Calculated properties

antimony selenoiodide (#156) by LDA -> atomic volume 30.5 Å³ per atom; vs observed: SbSeI (Pnma): volume 31.15 Å³/atom (diffraction)
MgZr4InC2 (P-6m2) by LDA -> atomic volume 17.9 Å³ per atom
IrNiCu2Al4 (#47) by PBEsol -> atomic volume 12.8 Å³ per atom
Ga2PBi (P-4m2) by r2SCAN -> atomic volume 25.6 Å³ per atom
TlBr2I (#12) by LDA -> atomic volume 32.4 Å³ per atom
Ca3InO (#221), at a pressure of 6 GPa by r2SCAN -> atomic volume 21.0 Å³ per atom
spinel zinc gallate, +3% strain applied along the [110] axis by PBEsol -> atomic volume 10.5 Å³ per atom
Cl (Cmce) by r²SCAN+D3(BJ) -> atomic volume 26.4 Å³ per atom; vs observed: volume 29.05 Å³/atom (diffraction)
V2Pd8NiRu (#12), +0.8% strain applied along the [010] axis by r2SCAN -> atomic volume 14.0 Å³ per atom
In2PAs (#12) by PET-OMAD-S (machine-learned potential) -> atomic volume 27.0 Å³ per atom
Ge3Si (#115), at a pressure of 6 GPa by Tersoff (force field) -> atomic volume 20.6 Å³ per atom
PdNiCuIn (#119) by optB88-vdW -> atomic volume 14.7 Å³ per atom
Hf2Rh2AsP (#115) by r2SCAN -> atomic volume 17.9 Å³ per atom
CdCuAg4 (#12) by r²SCAN+SOC -> atomic volume 16.8 Å³ per atom
CsRbYInO4 (#10) by PBEsol -> atomic volume 16.7 Å³ per atom
TaNbCSn (#164) by PET-MAD-S 1.6 (machine-learned potential) -> atomic volume 15.9 Å³ per atom
Ti3WAl4 (C2/m) by PBEsol -> atomic volume 15.5 Å³ per atom
Ba2LaZrO6 (#12) by r2SCAN -> atomic volume 16.8 Å³ per atom
LuRuIrGa2 (I-4m2) by r²SCAN+SOC -> atomic volume 17.4 Å³ per atom
ZnAl2GeN4 (I-42m) by N12 -> atomic volume 10.6 Å³ per atom
Ge4S2SeTe (#8) by MACE-MPA-0 (machine-learned potential) -> atomic volume 23.5 Å³ per atom
TaNbRuCu (P2/m) by MACE-MPA-0 (machine-learned potential) -> atomic volume 15.4 Å³ per atom
BaLa2Ga3 (#123) by MACE-MPA-0 (machine-learned potential) -> atomic volume 28.8 Å³ per atom
TiNbMo (#74) by PBEsol -> atomic volume 17.3 Å³ per atom
LiZrIrNi (F-43m) by SevenNet-l3i5 (machine-learned potential) -> atomic volume 14.8 Å³ per atom
FrCdCl3 (#221) by r2SCAN -> atomic volume 29.5 Å³ per atom
Al2SeSI2 (#2) by BEEF-vdW -> atomic volume 36.3 Å³ per atom
MgZnS2 (#160), (0001) biaxial strain, ε = -4.5% by PBEsol+D3(BJ) -> atomic volume 19.5 Å³ per atom
Ca2MgN2 (#12), (001) biaxial strain, ε = -1% by r2SCAN -> atomic volume 17.1 Å³ per atom
Zr3In2Zn (P4/mmm) by PET-OMat-S (machine-learned potential) -> atomic volume 21.0 Å³ per atom
AgAu2TeSe3Cl (#8) by LDA -> atomic volume 23.8 Å³ per atom
PtCu2Al (F-43m) by PBEsol -> atomic volume 13.0 Å³ per atom